DFT results

L10 GaMn (space group P4/mmm)
functional: DFT-PBE
remark: not the ground state
calculated band gap: 0.00 eV

BaSrTi2O6 (space group Imm2), under uniaxial strain of +2.4% in the [100] direction
functional: AM05
calculated band gap: 2.12 eV
experiment: Ba0.5Sr0.5TiO3 (alloy, Pm-3m): optical gap 3.96 eV (film)

Pt2NI (space group P-4m2)
functional: DFT-HSE06
calculated band gap: 0.00 eV

LaAl3C3 (space group P63/mmc)
functional: DFT-PBEsol
calculated band gap: 0.00 eV

face-centered cubic Pd
functional: vdW-DF-C09
calculated band gap: 0.00 eV
experiment: band gap 0 eV (a metal, no gap)

Cd3ZnSe2Te2 (space group P3m1), uniaxial [0001] strain of -4.5%, laterally clamped
functional: HSE06@PBE
calculated band gap: 0.89 eV

CdZn4S5 (space group R3m), +2.4% biaxial strain in the (0001) plane, other dimensions held
functional: DFT-PBEsol
calculated band gap: 1.47 eV
experiment: CdZn4S5 (alloy, F-43m): band gap 3.25 eV (film, 190 nm, optical absorption)

SiGe (space group P63mc)
functional: SCAN
calculated band gap: 0.53 eV
experiment: Si0.5Ge0.5 (alloy, amorphous): optical gap 1.45 eV (film, hydrogenated a-Si,Ge:H, about 50 at.% Ge, glow discharge, Tauc plot)

MgCd2ZnSe4 (space group Amm2)
functional: mBJ
calculated band gap: 2.39 eV

W2Nb2SeTe7 (space group Pm)
functional: rev-vdW-DF2
calculated band gap: 0.00 eV

SnSiGe2O8 (space group P-1), +1% biaxial strain in the (001) plane, other dimensions held
functional: DFT-r2SCAN
calculated band gap: 2.39 eV

SnBiInTe4, 2D form
functional: DFT-PBEsol
calculated band gap: 0.25 eV

Sc2GeSiO7 (space group Cm), +1.6% biaxial strain parallel to (010)
functional: r²SCAN+rVV10
calculated band gap: 4.85 eV

GaAlSb2 (space group P-4m2)
functional: DFT-PBE
calculated band gap: 0.52 eV

trigonal Se (space group P3221)
functional: PBE+D3(BJ)
remark: doubtful: it relaxed to a cell whose proportions differ from the given one's by over 8%
calculated band gap: 0.45 eV
experiment: band gap 1.8 eV (grey (trigonal))

rock salt CaO, at 8 GPa
functional: GW (G₀W₀@LDA)
calculated band gap: 6.14 eV
experiment: CaO (Fm-3m) at ambient pressure: band gap 7.0 eV

ThSbSe (space group P4/nmm), cell parameters taken from ThSbTe
functional: AM05
calculated band gap: 0.00 eV

SnMoS4 (space group Imma)
functional: SCAN
calculated band gap: 0.00 eV

CsKSnCl6 (space group F-43m), uniaxial [001] strain of -2.4%, laterally clamped
functional: WC
calculated band gap: 2.44 eV

MgInAlO4 (space group R3m)
functional: DFT-HSE06
calculated band gap: 4.30 eV

Tc2Al (space group I4/mmm), under uniaxial strain of -2.25% in the [001] direction
functional: DFT-PBE
calculated band gap: 0.00 eV

6H-SiC (space group P63mc), started as P63mc (form 2)
functional: DFT-HSE06
calculated band gap: 3.02 eV
experiment: band gap 2.9 eV (6H)

ScN (space group P63mc), on the lattice of GaN
functional: DFT-r2SCAN
calculated band gap: 3.22 eV
experiment: unstrained ScN (Fm-3m): band gap 0.9 eV

SnGeSi4 (space group Imm2), -1.5% biaxial strain parallel to (001)
functional: DFT (LDA)
calculated band gap: 0.17 eV

GaB3SbAs3 (space group R3m), on the lattice of GaB3SbP3
functional: HSE03
remark: doubtful: the gap is so narrow that the bands may be crossed or inverted
calculated band gap: 0.07 eV

AuCu3O8 (space group Amm2), at 2 GPa
functional: PBE+D3(BJ)
calculated band gap: 0.00 eV

wurtzite CdTe (space group P63mc)
functional: GW (G₀W₀@PBE)
calculated band gap: 1.49 eV
experiment: CdTe (P63mc): band gap 1.47 eV (film, UV-Vis absorption)

Cs2TeSe2 (space group Cmc21)
functional: PW91
calculated band gap: 0.79 eV

InBP2 (space group P3m1)
functional: DFT-PBEsol
calculated band gap: 0.00 eV

ZrTe2 (space group P-3m1), -0.75% biaxial strain parallel to (0001)
functional: DFT-r2SCAN
calculated band gap: 0.00 eV

Hg2STe (space group P3m1), cell parameters taken from Cd2STe
functional: DFT-PBE
calculated band gap: 0.00 eV

CsPbI3 (space group Pm-3m), at 2 GPa
functional: DFT-PBE
calculated band gap: 1.13 eV